DFT results

According to r2SCAN, Cs10Cu5O8 (I4/m) has an atomic volume of 31.5 Å3/atom.
According to r²SCAN+rVV10, Tl2O2F (C2/m) has an atomic volume of 18.2 Å3/atom.
At the r2SCAN level, TiMnRh₂ (#123) shows an atomic volume of 14.3 Å3/atom.
At the r2SCAN level, TlIrF₆ (#166) shows an E_f of -1.83 eV per atom.
According to r²SCAN+rVV10, C6H16NBr (P21) has an atomic volume of 8.8 Å3/atom. Experimentally, it has a volume of 9.36 Å³/atom (295 K, diffraction).
According to r²SCAN+U, CsCr2F6 (I41/amd) has a largest atomic magnetic moment of 2.84 μ_B, a magnetic polarization J of 0.57 T, an absolute spin polarisation at the Fermi level of 100 % and an energetic preference for ferromagnetism over the lowest-lying alternative ordering of 4 meV per magnetic atom.
At the HSE06 level, Ag₂HgGeSe₄ (#31) shows a calculated minimum vertical gap between the valence and conduction bands of 0.58 eV.
According to r2SCAN, TiCu4Al (F-43m) has a net magnetic moment μ of 0.00 μB per atom.
At the r2SCAN level, LuFe₆Ga₆ (#71) shows an E_f of -0.27 eV per atom.
According to r²SCAN+rVV10, YCuTe₂ (#156) has a shear modulus of 27 GPa and a Young's modulus E of 69 GPa.
According to r2SCAN, FrMo₃O₈ (#164) has a density of 4.37 g cm⁻³ and an energy above the convex hull of competing phases of 27 meV atom⁻¹.
According to r²SCAN+rVV10, TlTiTe₂ (#160) has an atomic volume of 28.2 Å3/atom.
According to r2SCAN, NaBa2CmTe4 (I4/mmm) has an E_f of -1.73 eV per atom.
According to r2SCAN, Li₃CuCr₈Se₁₆ (#115) has a density of 5.09 g cm⁻³, an energy above the convex hull of competing phases of 24 meV atom⁻¹, an atomization energy per atom of 3.60 eV per atom and a DOS(E_F) of 0.34 per eV per atom.
At the r2SCAN level, chalcopyrite lithium gallium telluride (#122) shows a density of 4.58 g cm⁻³, an energy above the convex hull of competing phases of -30 meV atom⁻¹ and an atomization energy per atom of 2.98 eV per atom.
According to r2SCAN, UAsTe (#139) has an E_f of -1.02 eV per atom.